Calculated properties

When Si(Ge) in Y₂Rh₃Ge in R-3m, rhombohedral (1/4 substitution) is calculated with r²SCAN, the substitution energy E_sub is -0.5 eV.
When a neutral In vacancy (site 4 of 4) in In4GaAl3N8 in Cm (32-atom cell) is calculated with GGA-PBEsol (remark: doubtful: the moment doesn't fit the electron count, so bands are partly filled on this k-mesh), the computed highest occupied to lowest unoccupied eigenvalue gap is 0.000 eV.
When TlNbOF₄ in C2, monoclinic is calculated with SevenNet-0 (machine-learned potential), the volume is 22 Å^3/atom.
When S(Se) (site 3 of 4) in AsSe₂ in C2/m, monoclinic (1/24 substitution) is calculated with DFT-LDA, the substitution energy E_sub is -0.1 eV.
When undoped GaSe (layered bulk, P-6m2) is measured, the band gap is 2.1 eV (photoluminescence). We ran r2SCAN+D3(BJ) on Bi substituting for Ga (site 1 of 2) in GaSe in P-6m2 (6.25% Bi) and found that its computed maximum gap around the Fermi energy is 0.948 eV and its computed highest occupied to lowest unoccupied eigenvalue gap is 0.948 eV.
We ran DD-r2SCANH on BiSeO in I4/mmm, tetragonal and found that its computed maximum gap around the Fermi energy is 1.072 eV and its computed highest occupied to lowest unoccupied eigenvalue gap is 1.072 eV.
We ran PBEsol+DMFT on VTl₂F₄ in I4/mmm, tetragonal and found that its largest persistent d-electron local moment in the paramagnet is 2.954 Bohr magnetons and its maximum equal-time d-shell moment is 3.000 Bohr magnetons.
When the (110) facet of Ti₂TaNi in P4/mmm, tetragonal (d_slab = 4.2 Å) is calculated with r²SCAN, the computed VBM–CBM gap is 0.0 eV.